First-principles data

| crystal | space group | system | functional | volume per atom [Å^3/atom] | observed |
|---|---|---|---|---|---|
| NbZrGe₂Sb₂ | P4mm | (001) biaxial strain, ε = -1% | HSE06 | 19.5 | - |
| Zn₂MgO₃ | I4̄m2 | under 6 GPa | r2SCAN | 11.4 | - |
| chalcopyrite InAgSe₂ | I4̄2d | uniaxially strained by -1.5% along [110] | r2SCAN | 28.0 | unstrained InAgSe2 (I-42d): volume 27.00 Å³/atom (diffraction) |
| KNaAg2C4N4 | P2/m | at 8 GPa | PET-OMat-S (machine-learned potential) | 14.7 | - |
| AlBiO₃ | P4mm | under 20 GPa | PET-MAD-S 1.6 (machine-learned potential) | 9.9 | - |
| GaAsO₄ | I4̄ | - | PBEsol | 16.2 | GaAsO4 (P3121): volume 13.61 Å³/atom (173 K, diffraction) |
| VSrO₂ | C2/m | - | PBEsol | 12.2 | - |
| ZnBaOS | P6₃mc | - | MACE-MPA-0+D3(BJ) (machine-learned potential) | 21.5 | ZnBaOS (Cmcm): volume 19.47 Å³/atom (240 K, diffraction) |
| gamma-In₂S₃ | P3̄m1 | - | PBEsol | 23.0 | In2S3 (R-3c): volume 21.83 Å³/atom (diffraction) |
| NbScP₂ | R3m | - | optPBE-vdW | 17.5 | - |
| AlScN₂ | R3̄m | under 16 GPa | LAK | 9.4 | - |
| Al₃C | R3̄m | - | PET-OMat-S (machine-learned potential) | 13.6 | - |